Ti₂Cr (#63); r2SCAN; cell parameter a 3.068 Å; unit-cell parameter b 12.82 Å; lattice parameter c 4.594 Å; theoretical density 5.430 g/cm³; average nearest-neighbor distance ⟨dNN⟩ 2.455 Å; min. Cr–1NN distance 2.450 Å
chlorine trifluoride (#36); r2SCAN+D3(BJ) (remark: doubtful: it relaxed to a cell whose proportions differ from the given one's by over 8%); average volume per atom 14.7 Å^3/atom; vs expt.: ClF3 (P21/c): volume 16.09 Å³/atom (diffraction)
ScPdAuSn (#216); PET-MAD-S 1.6 (machine-learned potential); bulk modulus 100 GPa
Cs₂PbCl₂At₂ (#139), +1% axial strain in the [110] direction; BEEF-vdW; average volume per atom 49.3 Å^3/atom